At the MACE-MPA-0+D3(BJ) (machine-learned potential) level, Zn<sub>2</sub>PbI<sub>6</sub> (R3m, rhombohedral) shows a cell volume per atom of 33.7 Å³/atom.
According to MACE-MPA-0 (machine-learned potential), Sn5Si3 (P3m1) (+1.5% biaxial strain in the (0001) plane) has a cell volume per atom of 30.0 Å³/atom.
At the DFT-r2SCAN level, Cu<sub>4</sub>NbTi (Amm2, orthorhombic) ((001) plane strained biaxially by -0.5%) shows a cell volume per atom of 13.4 Å³/atom.
According to PET-OMat-S (machine-learned potential), MnFeNi2 (Pmmm) has a cell volume per atom of 11.7 Å³/atom.
At the DFT (LDA) level, CuGaMn<sub>6</sub>N<sub>2</sub> (Fm-3m, cubic) shows a cell volume per atom of 9.9 Å³/atom.
At the DFT-PBE level, Zr2NbN3 (Immm) (-1.2% biaxial strain in the (001) plane) shows a cell volume per atom of 11.5 Å³/atom.
At the DFT-PBEsol level, BAl3As4 (Amm2) (Imm2 order) shows a cell volume per atom of 20.5 Å³/atom.
At the SevenNet-0 (machine-learned potential) level, SnO<sub>2</sub> (tin dioxide) (P6<sub>2</sub>22, hexagonal) shows a cell volume per atom of 23.4 Å³/atom. Experiment gives SnO2 (P42/mnm) a volume of 11.91 Å³/atom (diffraction).
According to PET-MAD-S 1.6+D3(BJ) (machine-learned potential), TiBr<sub>4</sub> (titanium tetrabromide) (C2/c, monoclinic) ((001) plane strained biaxially by -2.4%) has a cell volume per atom of 28.4 Å³/atom. In the lab, unstrained TiBr4 (Pa-3) shows a volume of 35.67 Å³/atom (diffraction).
At the PET-OMAD-S (machine-learned potential) level, SnAuZnLi (F-43m, cubic) (pressure: 1.5 GPa) shows a cell volume per atom of 16.7 Å³/atom.
At the MACE-MPA-0 (machine-learned potential) level, Ti4Co7Ge6 (Im-3m) shows a cell volume per atom of 13.2 Å³/atom.
According to Stillinger-Weber (force field), ZnCd<sub>2</sub>Se<sub>3</sub> (I-4m2, tetragonal) has a cell volume per atom of 25.9 Å³/atom.